Computed values

compound & space group & case & functional & remark & result & experiment \\
\hline
InPd & P6̄m2, no. 187 & - & DFT-PBEsol & - & volume 18 Å³/atom & - \\
CdMnTe₂ & R3m, no. 160 & 1.5 GPa & PBEsol0 & - & computed band gap 2.2 eV & CdMnTe2 (alloy, F-43m) at ambient pressure: band gap 2.2 eV (293 K, optical absorption edge) \\
NbO₆Rb₂Sb & Fm3̄m, no. 225 & - & DFT (LDA) & doubtful & hole mass (harmonic mean over directions) 1.315 m_e & - \\
LaAgSn2O6 & P4/mmm & at 8 GPa & DFT-PBEsol & - & computed band gap 1.5 eV & - \\
Al₂LaO₆Y & R32, no. 155 & biaxially strained by +2.4% in the (0001) plane, cell otherwise fixed & DFT-PBEsol & without LO-TO splitting & highest zone-center phonon 697 cm-1 & - \\
Ag₂Si₂Sr & I4/mmm, no. 139 & 1 GPa & MACE-MPA-0 (machine-learned potential) & - & volume 21 Å³/atom & Ag2Si2Sr (I4/mmm) at ambient pressure: volume 20.11 Å³/atom (diffraction) \\
AgHf₂ & I4/mmm, no. 139 & under biaxial strain of +1.5% in the (001) plane & CHGNet 0.3.0 (machine-learned potential) & doubtful: it relaxed to a cell whose proportions differ from the given one's by over 8%; without LO-TO splitting & highest zone-center phonon 125 cm-1 & - \\
AgLaSeTe & R3m, no. 160 & - & PET-MAD-S 1.6+D3(BJ) (machine-learned potential) & doubtful: it relaxed to a cell whose proportions differ from the given one's by over 8% & formation energy -1.3 eV/atom & - \\